DFT results

According to SevenNet-0 (machine-learned potential), rhombohedral gallia (Ga2O3) (R3m) (fixed Al2O3 cell) has a lowest optical-branch frequency at the BZ center (negative for an imaginary mode) of 128.9 cm⁻¹.
At the CHGNet 0.3.0+D3(BJ) (machine-learned potential) level, hexagonal MoS8W3 (P-6m2) (biaxially strained by +2.25% in the (0001) plane) shows a V/N of 18.1 Å3/atom.
According to GGA-PBE, tetragonal Ba2O6SnZr (P4/mmm) has a V/N of 14.8 Å3/atom.
At the PET-OMAD-S (machine-learned potential) level, tetragonal Mo4Si10V (I4/mmm) (uniaxial ε_[001] = +1.6%, ε_⊥ = 0) shows a strain energy per atom of 4.637 meV atom⁻¹ and a stress along the uniaxial loading direction (positive for tension) of 6.893 GPa.
According to CHGNet 0.3.0+D3(BJ) (machine-learned potential), Li2BeSiO4 (Pc) (+0.75% uniaxial strain along [010]) has a strain energy per atom of 0.184 meV atom⁻¹ and a stress along the uniaxial loading direction (positive for tension) of 0.903 GPa.
According to GGA-PBEsol, tetragonal AlIn5P6 (P-4m2) (P = 1.5 GPa) (remark: doubtful) has a static relative permittivity of 13.3.
At the GGA-PBE level, trigonal Al10MoW (P312) (biaxially strained by -2% in the (0001) plane) shows a density of states within about 0.4 eV of the Fermi energy of 0.189 states/eV per atom.
According to r²SCAN, rhombohedral PtS8Zr3 (R-3m) (under biaxial strain of -3% in the (11-20) plane, other dimensions fixed) has a harmonic mean of the directional hole effective masses of 0.539 mₑ.
At the r²SCAN level, tetragonal Si11Sn (P-4m2) (remark: without LO-TO splitting) shows a highest optical phonon frequency at Γ of 504 cm⁻¹.
At the MS2 level, PtTe2 (P-3m1) shows a density of states within about 0.2 eV of the Fermi energy of 0.417 states/eV per atom.
At the HSE level, a sheet of InTe (+1% biaxial strain in its plane) shows a conduction band minimum below the vacuum level of 3.98 eV.
At the optB88-vdW level, orthorhombic Mg2SSe2Zn (Cmc21) (remark: doubtful: it includes the strain energy of another functional's geometry) shows a ΔH_f of -1.22 eV/atom.
At the GGA-PBE level, rhombohedral As2Nb3V3 (R32) (uniaxial strain ∥ [11-20]: -0.8%) shows a unit-cell edge length a of 7.009 Å, a c lattice constant of 8.591 Å, a crystallographic density D_x of 7.965 g/cm³, a mean NN distance of 2.535 Å, a shortest center-to-vertex distance in the As coordination polyhedron of 2.719 Å and a longest As–neighbour distance in the first coordination sphere of 2.813 Å.
At the GGA-PBEsol level, TiIrO4 (Cmmm) (-2% uniaxial strain along [001]) shows a longest Ti–neighbour distance in the first coordination sphere of 1.976 Å and a mean lateral strain ε_lat of 0.704 %.
At the HSE level, tetragonal cobalt difluoride (CoF2) (P42/mnm) shows a calculated band gap E_g of 5.08 eV.
At the GGA-PBEsol level, rhombohedral C2SnTi (R-3m) (under biaxial strain of -3.6% in the (0001) plane, other dimensions fixed) shows a calculated band gap E_g of 0.00 eV.
According to LDA, orthorhombic O4SiSn (Cmmm) has a lowest optical-branch frequency at the BZ center (negative for an imaginary mode) of 134.5 cm⁻¹, a mean electronic dielectric constant ε_∞ of 3.978 and an isotropically averaged refractive index n(λ → ∞) of 1.995.
According to MACE-MPA-0+D3(BJ) (machine-learned potential), rhombohedral scandium orthoaluminate (ScAlO3) (R32) has a ΔH_f of -3.43 eV/atom.
At the SevenNet-l3i5 (machine-learned potential) level, ErZnPb (F-43m) (-1.5% biaxial strain in the (001) plane) (remark: not the ground state) shows a V/N of 24.0 Å3/atom.
At the rev-vdW-DF2 level, trigonal H2MnO2 (P-3m1) (fixed MgH2O2 cell) shows a calculated band gap E_g of 0.69 eV.
According to GGA-PBE, B1 tantalum(IV) carbide has a V/N of 11.2 Å3/atom. When it is measured, the volume is 11.04 Å³/atom (diffraction).
At the SevenNet-0 (machine-learned potential) level, trigonal BGaP2 (P3m1) (under biaxial strain of +2% in the (0001) plane, other dimensions fixed) shows a lowest optical-branch frequency at the BZ center (negative for an imaginary mode) of 137.9 cm⁻¹.
At the r²SCAN level, orthorhombic HgSSnTe (Pmm2) (fixed PbHgSTe cell) shows a density of states within about 0.2 eV of the Fermi energy of 0.123 states/eV per atom.
According to GGA-PBEsol, WMoO6 (P21) has a shortest center-to-vertex distance in the W coordination polyhedron of 1.769 Å and a longest W–neighbour distance in the first coordination sphere of 2.138 Å.